First-principles data

Experiment gives undoped RbAuCdS2 (orthorhombic) a band gap of 2.81 eV.
Q: What does HSE06 give for a neutral Au-on-Cd antisite in RbAuCdS2 [Pcca] (40-atom cell)?
A: The calculated widest gap near the Fermi level is 1.741 eV, the calculated gap between filled and empty levels is 0.881 eV, the net spin moment of the cell is 1 μB and the largest spin moment on one atom is 0.236 μB.

Q: What does r2SCAN+D3(BJ) give for a neutral indium-on-aluminum antisite defect in In2AlP3 [C222_1] (24-atom simulation cell)?
A: The calculated widest gap near the Fermi level is 1.768 eV and the calculated gap between filled and empty levels is 1.768 eV.

Measurements on GaP (P63mc) find a band gap of 2.19 eV (nanostructure, film, 10 K, photoluminescence excitation).
Task: estimate the HSE06 result for wurtzite GaP.
Answer: calculated widest gap near the Fermi level 2.279 eV and calculated gap between filled and empty levels 2.279 eV

Task: estimate the HSE06 result for Cd7S5Se2 [I-4m2].
Answer: calculated widest gap near the Fermi level 1.818 eV and calculated gap between filled and empty levels 1.818 eV

Task: estimate the r2SCAN+D4 result for MgIn2Se4 [P-42m].
Answer: calculated widest gap near the Fermi level 1.594 eV and calculated gap between filled and empty levels 1.594 eV

Q: What does PBEsol+D3 give for a neutral Al vacancy in In3Al2AsSb4 [C2] (30-atom cell)?
A: The calculated widest gap near the Fermi level is 0.226 eV and the calculated gap between filled and empty levels is 0.000 eV.

Q: What does r2SCANh give for a neutral vacant oxygen site in SrSc2O4 [Fd-3m] (56-atom simulation cell)?
A: The calculated widest gap near the Fermi level is 3.337 eV and the calculated gap between filled and empty levels is 1.510 eV.

Task: estimate the PBEsol result for vanadium replacing silicon in AlSiCN [P3m1] (substitution level 1/18).
Answer: calculated widest gap near the Fermi level 1.884 eV and calculated gap between filled and empty levels 0.000 eV

Q: What does MGGAC give for Li3Tl2Br5 [C2/m]?
A: The calculated widest gap near the Fermi level is 3.716 eV and the calculated gap between filled and empty levels is 3.716 eV.

Task: estimate the r2SCAN+D3(BJ)-ATM result for sulfur replacing oxygen in CaScAsO [Pmma] (substitution level 1/8).
Answer: calculated widest gap near the Fermi level 0.214 eV and calculated gap between filled and empty levels 0.214 eV

Q: What does Hartree-Fock give for a neutral sulfur-on-tungsten antisite defect (next to 4 S and 2 Se) in ordered WS1.5Se0.5 [Pc] (48-atom simulation cell)?
A: The calculated widest gap near the Fermi level is 4.276 eV and the calculated gap between filled and empty levels is 4.276 eV.

Q: What does HISS give for Sn substituting for V (site 1 of 2) in MgV2ZrO6 [R3] (1 in 8) (remark: doubtful)?
A: The calculated widest gap near the Fermi level is 2.602 eV.